Q: What does LDA give for cubic intermetallic TaNi<sub>3</sub> (space group No. 221)?
A: The theoretical bandgap is 0.0 eV.

Task: estimate the GGA-PBEsol result for monoclinic intermetallic FePd<sub>8</sub>Cu<sub>2</sub> (space group No. 12) (+1% (001) biaxial strain).
Answer: d<sub>max</sub> from Fe to its first coordination shell 2.738 angstrom and (001) out-of-plane strain -0.969 %

Task: estimate the rVV10 result for Sn6H16O4P2 (space group P-1) (-0.75% biaxial strain in the (100) plane) (remark: doubtful: it relaxed to a cell whose proportions differ from the given one's by over 8%).
Answer: hole effective mass m<sub>h</sub>* harmonically averaged over directions 1.344 m₀, energy difference ΔE with respect to the unstrained lattice 0.140 meV per atom and mean in-plane normal stress in the tension-positive convention -0.206 GPa

Task: estimate the HSE result for rhombohedral Br2 I1 Rb1 (space group No. 166) (ε_[0001] = -1.2%, uniaxial).
Answer: average lateral strain 0.623 %

Q: What does LAK give for Zr2TiWSi4 (space group Pm)?
A: The near-Fermi-level density of states (DOS, window half-width ≈ 0.2 eV) is 0.452 states/eV per atom.

Task: estimate the r²SCAN+rVV10 result for monoclinic As1 Bi1 O2 Sr2 Te3 (space group No. 8) (remark: doubtful).
Answer: electron band mass 0.33 m₀

Q: What does GGA-PBEsol give for KLiTlP (space group R3m)?
A: The electron band mass is 0.33 m₀.

Q: What does r²SCAN give for cubic Ba1 O6 Pb1 Sc1 Ti1 (space group No. 216)?
A: The ρ<sub>calc</sub> is 6.649 g/cm^3, the average distance from each atom to its closest neighbor is 2.155 angstrom, the lattice parameter a is 8.107 angstrom and the mean Pb-site bond distance (CN = 12) is 2.867 angstrom.

Task: estimate the r²SCAN+rVV10 result for orthorhombic intermetallic Sc<sub>2</sub>TaCo (space group No. 44).
Answer: volume 18 Å3/atom

Q: What does PET-OMat-S (machine-learned potential) give for rhombohedral cesium sodium arsenide CsNa<sub>2</sub>As (space group No. 166)?
A: The G<sub>Hill</sub> is 7.46 GPa, the Hill Young's modulus E<sub>H</sub> is 18.38 GPa, the elastic modulus C<sub>11</sub> is 39.90 GPa, the elastic modulus C<sub>12</sub> is 10.97 GPa, the elastic modulus C<sub>13</sub> is 0.71 GPa and the elastic modulus C<sub>33</sub> is 14.65 GPa.

Task: estimate the LAK result for orthorhombic intermetallic MgPd<sub>3</sub> (space group No. 59).
Answer: near-Fermi-level density of states (DOS, window half-width ≈ 0.2 eV) 0.595 states/eV per atom

Q: What does GGA-PBEsol give for Ti2WAl (space group P4/mmm)?
A: The elastic modulus C<sub>13</sub> is 106.8 GPa, the elastic modulus C<sub>33</sub> is 215.1 GPa, the elastic modulus C<sub>44</sub> is 86.54 GPa, the isotropic Poisson ratio (VRH) is 0.281, the longitudinal wave velocity of the polycrystalline aggregate is 5.659 km/s and the polycrystalline shear wave velocity is 3.125 km/s.

Task: estimate the rev-vdW-DF2 result for monoclinic tin platinum sulfide Sn<sub>2</sub>PtS<sub>6</sub> (space group No. 12) (-1.5% (001) biaxial strain).
Answer: volume 21 Å3/atom

Task: estimate the r²SCAN+SOC result for TaNbV2C3 (space group R3m).
Answer: near-Fermi-level density of states (DOS, window half-width ≈ 0.2 eV) 0.513 states/eV per atom

Task: estimate the GGA-PBEsol result for tetragonal Ba2 O1 P2 Sc2 (space group No. 139).
Answer: volume 26 Å3/atom

Q: What does OFR2 give for Rh3Co (space group Pm-3m) (+1.5% uniaxial strain along [110])?
A: The theoretical bandgap is 0.0 eV.

Task: estimate the HSE result for monoclinic intermetallic Fe<sub>3</sub>Pd<sub>2</sub>Pt<sub>4</sub>Ni<sub>3</sub> (space group No. 10).
Answer: net magnetic moment μ 1.3 Bohr magnetons per atom

Task: estimate the LAK result for orthorhombic In1 O3 Sb1 (space group No. 62).
Answer: hole effective mass m<sub>h</sub>* harmonically averaged over directions 2.086 m₀ and median energy of optical transitions 6.968 eV

Q: What does HLE17 give for rhombohedral Al2 In3 N4 Sb1 (space group No. 160) (at 1.5 GPa)?
A: The near-Fermi-level density of states (DOS, window half-width ≈ 0.2 eV) is 0.089 states/eV per atom.

Task: estimate the HSE result for cubic palladium silicide PdSi (space group No. 221).
Answer: volume 14 Å3/atom
Experiment gives PdSi (Pnma) a volume of 14.65 Å³/atom (diffraction).

Q: What does MACE-MPA-0 (machine-learned potential) give for rhombohedral tantalum niobium nitride TaNb<sub>4</sub>N<sub>5</sub> (space group No. 166)?
A: The formation energy per atom is -0.9 eV/atom.

Q: What does HSE06+D3(BJ) give for triclinic C<sub>7</sub>H<sub>5</sub>Br<sub>2</sub>NO<sub>2</sub> (space group No. 2) (ε_[010] = -1%, uniaxial)?
A: The theoretical bandgap is 3.7 eV.

Task: estimate the PBEsol+DMFT result for tetragonal lead nickel bismuth fluoride PbNiBiF (space group No. 129) (ε_[001] = -0.75%, uniaxial).
Answer: largest persistent d-electron local moment in the paramagnet 0.134 Bohr magnetons, largest instantaneous d-shell magnetic moment 0.977 Bohr magnetons and quasiparticle mass renormalization 1.416

Task: estimate the PET-OMat-S (machine-learned potential) result for tetragonal intermetallic Ti<sub>5</sub>WRu<sub>4</sub> (space group No. 123) (remark: without LO-TO splitting).
Answer: highest optical phonon frequency at Γ 358 cm^-1

Q: What does HSE give for tetragonal intermetallic CrAu<sub>4</sub> (space group No. 87) (uud spin arrangement)?
A: The net magnetic moment μ is 0.3 Bohr magnetons per atom.

Q: What does HSE give for trigonal Ir1 O6 P1 Rb1 (space group No. 149)?
A: The theoretical bandgap is 0.0 eV.

Q: What does GGA-PBEsol give for tetragonal N2 O1 Zr2 (space group No. 139)?
A: The static dielectric constant is 15.

Task: estimate the AM05 result for cubic intermetallic ZnCu<sub>7</sub> (space group No. 225).
Answer: volume 11 Å3/atom

Task: estimate the PET-OMat-S (machine-learned potential) result for hexagonal lanthanum yttrium scandium oxide La<sub>2</sub>YScO<sub>6</sub> (space group No. 187) (ε_[0001] = -3%, uniaxial).
Answer: volume 20 Å3/atom

Q: What does HSE give for Cu4Hg2SiGeS4Se4 (space group P1) (-1.6% biaxial strain in the (010) plane)?
A: The lattice parameter a is 6.568 angstrom, the b is 6.801 angstrom, the length of lattice vector c is 7.843 angstrom, the ρ<sub>calc</sub> is 5.942 g/cm^3, the average distance from each atom to its closest neighbor is 2.292 angstrom and the minimum first-shell distance around Hg is 2.555 angstrom.

Task: estimate the LDA result for orthorhombic Ag2 Ge1 S1 Te2 (space group No. 36) (remark: doubtful: it includes the strain energy of another functional's geometry).
Answer: formation energy per atom 0.0 eV/atom

Q: What does SevenNet-l3i5 (machine-learned potential) give for tetragonal intermetallic Co<sub>4</sub>PtNi<sub>4</sub> (space group No. 139) (ε_[100] = -1.2%, uniaxial)?
A: The volume is 11 Å3/atom.